Calculated properties

When PbS (Fm-3m) is measured, the longitudinal speed of sound is 3450 m/s (300 K, ultrasonic pulse-echo) and the transverse speed of sound is 1900 m/s (300 K, ultrasonic pulse-echo). When PbS (cubic, Fm-3m) is measured, the shear modulus is 33 GPa (polycrystal, 293 K). When PbS (galena, Fm-3m) is measured, the Young's modulus is 83.3 GPa. When PbS (rock salt, Fm-3m) is measured, the Poisson's ratio is 0.28 (ultrasonic sound velocity). rev-vdW-DF2 gives PbS (P63/mmc) (started as NiAs type) a Voigt–Reuss–Hill shear modulus of 25.79 GPa, an isotropic Young's modulus in the Voigt–Reuss–Hill (VRH) scheme of 66.84 GPa, an energy difference ΔE vs. the rock salt (B1) structure of 65.45 meV per atom, a Poisson's ratio from the Hill-averaged bulk and shear moduli of 0.296, an aggregate compressional wave velocity VP of 3.463 km s⁻¹ and a transverse elastic wave velocity in the polycrystal of 1.865 km s⁻¹.

Measurements on Fe3Si (Fm-3m) find a formation enthalpy of -93.8 kJ/mol, or -0.243 eV/atom (298 K). GGA-PBEsol predicts that D03 Fe3Si has an E_f of -0.39 eV per atom.

HSE06@PBE gives alpha-Li3N (under biaxial strain of +1% in the (0001) plane) a calculated min. direct gap of 2.285 eV.

r2SCAN meta-GGA predicts that Ta2MoCN2 (#187) has an E_f of -0.78 eV per atom.

In the lab, Cs2LiYCl6 (Fm-3m) at ambient pressure shows a density of 3.31 g/cm³. In the lab, Cs2LiYCl6 (elpasolite (cubic K2NaAlF6 type), Fm-3m) at ambient pressure shows a = 10.479 Å (powder X-ray diffraction). GGA-PBE gives elpasolite Cs2LiYCl6 (Fm-3m) (at 3 GPa) a unit cell dimension a of 10.22 angstrom, a theoretical density of 3.577 g/cc, a mean nearest-neighbour (NN) spacing of 2.737 angstrom, a shortest Li nearest-neighbour distance of 2.506 angstrom, a longest Li–neighbour distance in the first coordination sphere of 2.506 angstrom and a volume change of -10.77 %.

PET-MAD-S 1.6 (machine-learned potential) predicts that ScPb2SbS6 (Fm-3m) has a frequency of the lowest Γ-point optical mode (negative values denote imaginary frequencies) of -173.5 cm^-1.

SevenNet-0 (machine-learned potential) gives Mg4HfTiO8 (#17) (under biaxial strain of +1.6% in the (001) plane) a V/N of 11.7 Å³/atom.

PET-MAD-S 1.6 (machine-learned potential) predicts that HfNbN2 (#8) has a bulk modulus B of 231 GPa.

GGA-PBEsol predicts that parkerite-type Pd3Bi2Se2 (under biaxial strain of +2% in the (010) plane) has a longest Bi–neighbour distance in the first coordination sphere of 3.082 angstrom and a strain component in the direction normal to (010) of -1.883 %.

revPBE gives LiMg4As3 (P-6m2) a V/N of 22.8 Å³/atom.

r2SCAN meta-GGA predicts that NbAl5 (#164) (remark: without LO-TO splitting) has a highest-frequency Γ mode without LO–TO splitting of 373 cm^-1.

GGA-PBE predicts that Ir2Ni2GeSi3 (#6) (remark: doubtful: it includes the strain energy of another functional's geometry) has an E_f of -0.51 eV per atom.

DFT-LDA gives SnGeO4 (#65) (uniaxial strain ε = +1% along [001]) a calculated min. direct gap of 1.137 eV.

GGA-PBEsol predicts that YPb2TaO6 (#38) (uniaxial strain ε = +4.5% along [010]) has a directional harmonic mean hole mass ⟨1/mh*⟩⁻¹ of 0.780 m0.

GGA-PBEsol predicts that Sc3InN4 (#221) (same cell size and shape as Ti3InN4) has a mean nearest-neighbour (NN) spacing of 2.167 angstrom and an average Sc-site bond length (6 nearest neighbors) of 2.167 angstrom.

r2SCAN+rVV10 predicts that GeZn2O3 (Cm) has an effective mass of electrons of 0.49 m0.

Experiment gives InSe (gamma (layered), R3m) a highest zone-centre phonon of 227 cm⁻¹ (Raman). DFT-LDA predicts that InSe (#140) (remark: without LO-TO splitting) has a highest-frequency Γ mode without LO–TO splitting of 236 cm^-1.

PW91 gives ScCu2InO4 (#149) an effective mass of electrons of 0.62 m0.

GGA-PBE gives Hf3Ta2NbC6 (#12) (under biaxial strain of -2% in the (001) plane) a V/N of 11.5 Å³/atom.

Measurements on unstrained HgTe (F-43m) find a volume of 33.70 Å³/atom (diffraction). Stillinger-Weber (force field) predicts that wurtzite HgTe (under biaxial strain of +2.4% in the (11-20) plane) has a V/N of 34.5 Å³/atom.

GFN1-xTB (tight binding) gives h-BN (#194) (uniaxial strain ε = +1.6% along [11-20]) a strain energy per atom of 5.527 meV per atom and a uniaxial normal stress (compression negative) of 11.95 GPa.

PET-OMAD-S (machine-learned potential) predicts that hcp Fe (uniaxial strain ε = +3% along [11-20]) (remark: without LO-TO splitting) has a highest-frequency Γ mode without LO–TO splitting of 305 cm^-1.

SevenNet-0 (machine-learned potential) predicts that Pb2NI (#166) has a C44 of 18.55 GPa, a Poisson's ratio from the Hill-averaged bulk and shear moduli of 0.401, an aggregate compressional wave velocity VP of 2.688 km s⁻¹, a transverse elastic wave velocity in the polycrystal of 1.093 km s⁻¹ and a Debye temperature derived from elastic moduli of 122.7 K.

As measured, unstrained WS2 (3R, R3m) has an optical gap of 2.07 eV. HSE06@PBE gives 3R-WS2 (under biaxial strain of -1.2% in the (0001) plane) a calculated band gap of 1.38 eV.